Simulation summary

## Ge2B2O7 (C2)
HSE results
theoretical least direct gap: 6.64 eV

## Mo2O(PO4) (I41/amd, tetragonal)
r2SCAN+U results
theoretical least direct gap: 1.52 eV

## Si3O4N2H2 (C2/c, monoclinic)
HSE results
theoretical least direct gap: 6.90 eV

## Cu3Be2O5 (P42/mmc)
HSE results
theoretical least direct gap: 3.00 eV
density: 5.26 g/cm³
energy above competing phases: 29 meV/atom

## RbNa3TiS4 (P-43m, cubic)
HSEsol results
theoretical least direct gap: 3.98 eV
theoretical band gap with spin-orbit coupling: 3.79 eV
density: 1.89 g/cm³
energy above competing phases: 29 meV/atom

## BaPoO3 (R3c, rhombohedral)
HSE results
theoretical least direct gap: 2.94 eV

## GdBiO3 (P63cm)
HSE results
theoretical least direct gap: 3.13 eV
lab value: GdBiO3 (fluorite-type cubic, Fm-3m): band gap 2.25 eV (powder, UV-Vis diffuse reflectance)

## LiCuBeSiO4 (I-4)
HSE results
theoretical least direct gap: 4.06 eV

## BiScSnO5 (Pnma, orthorhombic)
r2SCAN+rVV10 results
theoretical least direct gap: 2.86 eV

## Fr2AgInF6 (Fm-3m, cubic)
r2SCANh results
theoretical least direct gap: 3.77 eV
density: 6.84 g/cm³
energy above competing phases: -36 meV/atom

## HgReCl6 (P3112, trigonal)
HSE results
theoretical least direct gap: 2.56 eV

## B4C (Cm, monoclinic)
HSE results
theoretical least direct gap: 4.14 eV
lab value: B4C (icosahedral, R-3m): band gap 2.0 eV

## ScTaS4 (P2/c, monoclinic), spin-restricted
r2SCAN+rVV10 results
theoretical least direct gap: 1.23 eV

## NaAg2Fe5S9 (P21, monoclinic)
HSE results
theoretical least direct gap: 1.43 eV

## MgMoN2 (R3m, rhombohedral)
HSE results
theoretical least direct gap: 2.50 eV

## Li7Nb2O8 (P-1, triclinic)
r²SCAN results
theoretical least direct gap: 0.93 eV